Simulation summary

Compound; Symmetry; Theory; Volume [Å³ per atom]; lab value
Ag3Au2In4Sn; Amm2; PET-OMAD-S (machine-learned potential); 20; -
Ga2InMn3Ni6; P-3m1; PET-OMat-S (machine-learned potential); 13; -
Al2As3GaIn3P3; P31m; PET-OMat-S (machine-learned potential); 25; -
MgO6Sb2; P42/mnm; GGA-PBE; 12; volume 10.97 Å³/atom (diffraction)
ordered Sn0.25Si0.25Ge0.5; R3m; PET-OMAD-S (machine-learned potential); 25; -
Ga2NP; P3m1; PET-OMAD-S (machine-learned potential); 15; -
In5GaPSb4As; Cm; SevenNet-l3i5 (machine-learned potential); 32; -
CSi; P63/mmc; LDA; 8; CSi (R3m): volume 10.33 Å³/atom (diffraction)
fcc Ir; -; PET-OMAD-S (machine-learned potential); 14; volume 14.15 Å³/atom (diffraction)
ZnGeO3; C2/c; MACE-MPA-0 (machine-learned potential); 12; -
GaInNSb; P3m1; MACE-MPA-0 (machine-learned potential); 22; -
In2Si2O7; C2/m; MACE-MPA-0 (machine-learned potential); 12; volume 11.89 Å³/atom (300 K, diffraction)
CeLaTe6; Amm2; PBE+D3(BJ); 30; -
GeN8Si3Sn2; R3m; GGA-PBEsol; 10; -
ordered Si0.25Ge0.75; P-4m2; Tersoff (force field); 22; -
Cl6Tl2W; Fm-3m; PET-OMat-S (machine-learned potential); 29; -
Al4As3InSb2; Cm; PBEsol+D3(BJ); 26; -
InLuPt; P-62m; r²SCAN; 21; -
InMo; Pm-3m; LDA; 17; -
CN2Ta2V; Amm2; MACE-MPA-0 (machine-learned potential); 11; -
Ge2O6Ti; C2; rigid-ion Morse (force field); 18; -
ordered Sn0.125Si0.375Ge0.5; P-43m; r²SCAN; 23; -
AlO3Ti; R3c; GGA-PBEsol; 9; -
CdO4SiZn; Imma; GGA-PBEsol; 11; -